{"formula": "monoclinic Ir2Sn2SeS", "sg": "Pc", "case": "+1.2% equibiaxial strain in (010)", "xc": "GGA-PBEsol", "remark": "doubtful", "hole effective mass (harmonic mean over directions) [m_0]": 0.340}
{"formula": "orthorhombic Mn3Al2Si", "sg": "Cmmm", "xc": "rVV10", "E_f [eV/atom]": -0.3}
{"formula": "trigonal Cd5NiO6", "sg": "P31m", "xc": "HSE", "remark": "doubtful: it includes the strain energy of another functional's geometry", "E_f [eV/atom]": -1.0}
{"formula": "InCuS2", "sg": "R-3m", "xc": "LDA", "E_f [eV/atom]": -0.4, "measured": "InCuS2 (I-42d): formation enthalpy = -222 kJ/mol, or -0.574 eV per atom (give or take 0.034, from 902 to 1,110 K, by Knudsen-cell mass spectrometry)"}
{"formula": "monoclinic Zr2S3Se", "sg": "Cm", "xc": "r2SCAN+D3(BJ)", "E_f [eV/atom]": -1.5}
{"formula": "TaPtSi", "sg": "Pnma", "case": "-0.75% biaxial strain in the (001) plane", "xc": "HSE", "cell volume per atom [Å^3/atom]": 15}
{"formula": "HfSHCl", "sg": "R3m", "xc": "optB86b-vdW", "hole effective mass (harmonic mean over directions) [m_0]": 0.829}
{"formula": "tetragonal Pd2InSn", "sg": "P4/mmm", "xc": "HSE", "electronic density of states near the Fermi level (within about 0.2 eV) [states/eV per atom]": 0.309}
{"formula": "L12 Ni3Fe", "case": "+4.5% equibiaxial strain in (111)", "xc": "MACE-MPA-0 (machine-learned potential)", "strain energy per atom [meV per atom]": 50.81, "mean in-plane stress (negative in compression) [GPa]": 14.59}
{"formula": "SnSeTe", "sg": "P21/m", "xc": "optB88-vdW", "electronic density of states near the Fermi level (within about 0.2 eV) [states/eV per atom]": 0.167}
{"formula": "rhombohedral CdCN2", "sg": "R-3m", "case": "+2.4% [11-20]/[0001] shear strain", "xc": "HSE", "mean distance to the closest neighbouring atom [Å]": 1.515, "min. N–1NN distance [Å]": 1.226, "longest N–neighbour distance in the first coordination sphere [Å]": 1.226}
{"formula": "hexagonal NbB2", "case": "+3.6% biaxial strain parallel to (10-10), zero out-of-plane strain", "xc": "HSE", "electronic density of states near the Fermi level (within about 0.2 eV) [states/eV per atom]": 0.301, "average Fermi velocity [10⁵ m/s]": 9.610, "strain energy per atom [meV per atom]": 51.58, "mean in-plane stress (negative in compression) [GPa]": 23.30}
{"formula": "orthorhombic Sr4SSe3", "sg": "Cmmm", "xc": "LDA", "cell volume per atom [Å^3/atom]": 28}
{"formula": "trigonal InAl5AsSb5", "sg": "P3m1", "xc": "MACE-MPA-0 (machine-learned potential)", "GH [GPa]": 23.29, "Young's modulus E in the Hill approximation [GPa]": 60.56, "elastic constant C11 [GPa]": 85.39, "elastic constant C12 [GPa]": 33.68, "elastic constant C13 [GPa]": 30.48, "elastic constant C33 [GPa]": 95.22}
{"formula": "rhombohedral Mg3V2O8", "sg": "R-3m", "xc": "TASK", "calculated Eg [eV]": 4.0, "measured": "Mg3V2O8 (Cmce): optical gap = 3.85 eV (fundamental absorption boundary, optical absorption)"}
{"formula": "tetragonal SrMnZnSb", "sg": "P4/nmm", "xc": "GGA-PBEsol", "remark": "not the ground state", "elastic constant C13 [GPa]": 39.78, "elastic constant C33 [GPa]": 54.98, "elastic constant C44 [GPa]": 6.50, "max. atomic spin moment ms [μB]": 2.252, "Poisson's ratio (Hill)": 0.382, "polycrystalline longitudinal elastic wave velocity vl [km/s]": 3.280}
{"formula": "Cs2Ca2PAs", "sg": "I-4m2", "xc": "r²SCAN", "energy difference ΔE with respect to the P4mm ordered configuration [meV per atom]": -0.524}
{"formula": "monoclinic PtPd2Cu6", "sg": "C2/m", "xc": "r²SCAN", "cell volume per atom [Å^3/atom]": 13}
{"formula": "orthorhombic SnCl3Br", "sg": "Pmn21", "case": "at 0.5 gigapascals", "xc": "rev-vdW-DF2", "me* [m_0]": 0.69}
{"formula": "tetragonal NpAu2Ge2", "sg": "I4/mmm", "case": "uniaxial strain ε = +0.75% along [100]", "xc": "GGA-PBEsol", "remark": "not the ground state", "unit cell dimension c [Å]": 10.64, "mass per unit volume [g/cc]": 13.32, "mean distance to the closest neighbouring atom [Å]": 2.640, "min. Au–1NN distance [Å]": 2.584, "longest Au–neighbour distance in the first coordination sphere [Å]": 2.590, "mean transverse normal strain [%]": -0.262}
{"formula": "wurtzite-derived Mg2PN3", "case": "uniaxial strain ε = +1.5% along [001]", "xc": "HSE", "longest Mg–neighbour distance in the first coordination sphere [Å]": 2.129, "mean transverse normal strain [%]": -0.390}
{"formula": "rhombohedral BaHgZn2", "sg": "R3m", "case": "using the BaMgZn2 cell parameters", "xc": "vdW-DF-cx", "calculated Eg [eV]": 0.0}
{"formula": "cubic HfMnCoRh", "sg": "F-43m", "xc": "TPSS", "electronic density of states near the Fermi level (within about 0.2 eV) [states/eV per atom]": 0.402, "average Fermi velocity [10⁵ m/s]": 3.754, "spin polarization ratio near the Fermi energy [%]": 57.56, "max. atomic spin moment ms [μB]": 3.604}
{"formula": "orthorhombic VAu2", "sg": "Immm", "xc": "r²SCAN", "remark": "not the ground state; doubtful: it relaxed to a cell whose proportions differ from the given one's by over 8%; without LO-TO splitting", "top zone-centre optical mode [1/cm]": 206}